DFT results

MACE-MPA-0 (machine-learned potential) predicts that VMnZn6 in P4/mmm (under biaxial strain of -1.6% in the (001) plane) has a volume of 14 Å³/atom.

DFT (PBEsol) gives Sc2PtPdBi2 in R3m a volume of 22 Å³/atom.

MACE-MPA-0 (machine-learned potential) gives MgCd2S2Se in P3m1 (-0.8% biaxial strain in the (11-20) plane) a volume of 26 Å³/atom.

MACE-MPA-0 (machine-learned potential) predicts that hexagonal diamond Si in P63/mmc (-0.75% biaxial strain in the (0001) plane) has a volume of 20 Å³/atom. In the lab, unstrained Si (Fd-3m) shows a volume of 20.02 Å³/atom (300 K, diffraction).

MACE-MPA-0 (machine-learned potential) predicts that CrPO5 in P4/n (remark: doubtful: it relaxed to a cell whose proportions differ from the given one's by over 8%) has a volume of 14 Å³/atom.

MACE-MPA-0 (machine-learned potential) gives B2 nickel monosilicide a volume of 11 Å³/atom. Experiment gives NiSi (Pnma) a volume of 12.09 Å³/atom (diffraction).

PET-OMat-S (machine-learned potential) gives MgCd5S3Te3 in Pm (under biaxial strain of +1.2% in the (001) plane) a volume of 31 Å³/atom.

PBE+D3(BJ) predicts that CdI2-type hafnium disulphide has a volume of 22 Å³/atom.

DFT (PBE) gives MoRe in R-3m a volume of 15 Å³/atom.

PET-OMAD-S (machine-learned potential) gives In3Ga4As7 in R3m a volume of 25 Å³/atom.

SevenNet-l3i5 (machine-learned potential) predicts that paraelectric LN in R-3c has a volume of 11 Å³/atom. In experiments on it, the volume is 10.29 Å³/atom (diffraction).

SevenNet-0 (machine-learned potential) gives ThHf2O6 in P-31m a volume of 14 Å³/atom.

rigid-ion Morse (force field) gives GeSiO4 in Cmmm (+0.8% uniaxial strain along [100]) a volume of 9 Å³/atom.

DFT (PBEsol) predicts that AgCuIn4 in I422 (under biaxial strain of -1% in the (110) plane) has a volume of 20 Å³/atom.

DFT (r2SCAN) predicts that tetrataenite (NiFe) (under biaxial strain of +0.5% in the (001) plane) has a volume of 11 Å³/atom. Experimentally, unstrained NiFe (P4/mmm) has a volume of 11.49 Å³/atom (diffraction).

PET-MAD-S 1.6+D3(BJ) (machine-learned potential) predicts that beta-tetrabromosilane (under biaxial strain of +1.5% in the (100) plane) has a volume of 34 Å³/atom. As measured, unstrained SiBr4 (P21/c) has a volume of 33.91 Å³/atom (147 K, diffraction).